Calculated properties

HSE06+D3(BJ) run on trigonal ordered PtS1.6Se0.4 (space group P-3m1) (remark: doubtful: it relaxed to a cell whose proportions differ from the given one's by over 8%) finished: calculated width of the largest electronic gap close to E_F = 0.329 eV, calculated HOMO-LUMO energy gap ΔE_HL = 0.329 eV
hybrid DFT (HSE06) run on cubic perovskite strontium ferrate(IV) (space group Pm-3m), sulfur dopant on an oxygen site, site fraction 1/24 finished: net spin magnetisation per cell = 32.11 μB, largest atomic spin magnetic moment = 3.653 μB
DFT (r2SCAN) run on cubic Pd4Al (space group P213) finished: unit cell dimension a = 6.650 angstrom, ρ_calc = 10.22 g/cm^3, mean nearest-neighbor separation = 2.584 angstrom, shortest interatomic distance d_min = 2.499 angstrom
PET-OMat-S (machine-learned potential) run on orthorhombic TaNb12Sb3 (space group Pmmm), neutral antimony antisite on the niobium site (site 2 of 5), 32-atom host supercell, chemical potentials taken from the elemental phases finished: formation energy = 1.2 eV
MACE-MPA-0 (machine-learned potential) run on MnP-type iron monoarsenide (remark: not the ground state) finished: atomic volume = 13 A^3/atom; vs observed: volume = 13.81 Å³/atom (diffraction)
MACE-MPA-0 (machine-learned potential) run on tetragonal CaZn3Ga (space group I4mm), (100) surface plane, d_slab = 6.3 Å finished: specific surface energy = 0.8 J m-2
LAK run on tetragonal BaSrAgSbO6 (space group I-4) finished: enthalpy of formation = -2.0 eV per atom
DFT (r2SCAN) run on V3N2 (space group R-3c) finished: unit cell dimension a = 4.859 angstrom, cell parameter along the c axis = 14.26 angstrom
HSE12 run on SrMgAu5 (space group I-4m2), (100) surface, 14.3 Å film finished: calculated band gap = 0.0 eV
vdW-DF3-opt1 run on orthorhombic TiMoGe4 (space group F222) finished: DOS near E_F (about ±0.4 eV) = 0.485 states/eV per atom
HSE12s run on orthorhombic Sr4Ga12Al15Si (space group Imm2) finished: DOS near E_F (about ±0.4 eV) = 0.234 states/eV per atom
MVS run on inverse perovskite Ca3TlN finished: DOS near E_F (about ±0.4 eV) = 0.585 states/eV per atom
DFT-PBEsol run on tetragonal Mg2CdZnO4 (space group I-42m), (100) surface plane, d_slab = 4.7 Å finished: specific surface energy = 2.3 J m-2
DFT (r2SCAN) run on L12 PtCu3, hafnium dopant on a copper site, site fraction 1/24 finished: substitution energy = -1.9 eV
SevenNet-l3i5 (machine-learned potential) run on tetragonal Ti5Mn4Co (space group P4/mmm), (110) surface plane, d_slab = 6.2 Å finished: specific surface energy = 2.0 J m-2
hybrid DFT (HSE06) run on MgAg3, thin film exposing the (0001) face, approximately 7 Å thick, with Zn on the outermost Ag sites (remark: doubtful) finished: DOS near E_F (about ±0.2 eV) = 0.381 states/eV per atom
DFT-PBEsol run on Ba2Mg2Ga (space group C2/c), neutral Ga interstitial, 40-atom cell (remark: doubtful: it relaxed to a cell whose proportions differ from the given one's by over 8%) finished: DOS near E_F (about ±0.4 eV) = 0.691 states/eV per atom
HSEsol run on Cu2MoO5 (space group C2/m) finished: calculated HOMO-LUMO energy gap ΔE_HL = 2.697 eV, largest atomic spin magnetic moment = 0.755 μB
DFT-PBEsol run on monoclinic InAsP2Se6 (space group P21) finished: enthalpy of formation = -0.1 eV per atom
hybrid DFT (HSE06) run on monoclinic Nb5W2Mo5 (space group C2/m) finished: DOS near E_F (about ±0.4 eV) = 0.494 states/eV per atom
DFT-PBEsol run on tetragonal WRu3 (space group I4/mmm), (100) surface plane, d_slab = 3.8 Å finished: workfunction = 4.7 eV
DFT (LDA) run on tetragonal ordered Ba0.5Ca0.5Au (space group P4/mmm), strontium dopant on a calcium site, site fraction 1/8 finished: DOS near E_F (about ±0.4 eV) = 0.655 states/eV per atom
hybrid DFT (HSE06) run on monoclinic lanthanum lutetium oxide (space group C2/m) finished: ρ_calc = 8.166 g/cm^3, mean nearest-neighbor separation = 2.259 angstrom, unit cell dimension a = 13.43 angstrom, b = 3.821 angstrom, cell parameter along the c axis = 6.438 angstrom, β (conventional cell) = 117.0 deg
HSE06@PBE run on monoclinic ordered In0.4Ga0.6N (space group Cm) finished: calculated width of the largest electronic gap close to E_F = 1.188 eV, calculated HOMO-LUMO energy gap ΔE_HL = 1.188 eV; vs observed: In0.4Ga0.6N (alloy, P63mc): band gap = 2.05 eV (film, optical transmission)
DFT (r2SCAN) run on trigonal ZrNbMoN3 (space group P-3m1) finished: unit cell dimension a = 3.000 angstrom, cell parameter along the c axis = 16.71 angstrom
r2SCAN+D3(BJ)-ATM+SOC run on tetragonal Cu4Hf3Sn4 (space group I-42m), neutral vacancy on the copper sublattice, supercell of 33 atoms finished: calculated HOMO-LUMO energy gap ΔE_HL = 0.000 eV
DD-RSH-CAM run on Ba2MgUO6 (space group Fm-3m), neutral H interstitial, 40-atom cell finished: calculated HOMO-LUMO energy gap ΔE_HL = 4.201 eV, net spin magnetisation per cell = 1 μB, largest atomic spin magnetic moment = 1.105 μB
DFT (r2SCAN) run on tetragonal La2IrRhP2O2 (space group P-4m2), indium dopant on a rhodium site, site fraction 1/4 (remark: doubtful) finished: cell parameter along the c axis = 8.526 angstrom
WC run on monoclinic Na2ScSbSe2S2 (space group P2/m) finished: atomic volume = 23 A^3/atom
SevenNet-l3i5+D3(BJ) (machine-learned potential) run on InGa5PSb5 (space group P3m1), neutral In-on-Ga antisite (site 3 of 5), 36-atom cell, from the pure elements finished: formation energy = 0.3 eV
DFT-PBEsol run on tetragonal GaB4P4Sb (space group I-4), neutral vacancy on the phosphorus sublattice, 30-atom host supercell, chemical potentials taken from the elemental phases finished: formation energy = 4.5 eV
PET-MAD-S 1.6 (machine-learned potential) run on trigonal ZrTaC2 (space group P3m1), neutral zirconium antisite on the tantalum site (site 1 of 3), 36-atom host supercell, chemical potentials taken from the elemental phases finished: formation energy = -0.6 eV